DFT results

[r2SCAN+rVV10] Ga2B2N3As (Imm2, No. 44): formation energy from the elements = -0.10 eV/atom
[rev-vdW-DF2] AlBiSe (P21/m, No. 11): formation energy from the elements = -0.43 eV/atom
[r2SCAN+D3(BJ)] scheelite LuNbO4 (I41/a): formation energy from the elements = -3.45 eV/atom
[AM05] TiAg (Fd-3m, No. 227) (remark: doubtful: it includes the strain energy of another functional's geometry): formation energy from the elements = 0.26 eV/atom [measured: TiAg (P4/nmm): formation enthalpy = -3.199 kJ/mol, or -0.01658 eV/atom (powder, direct synthesis calorimetry)]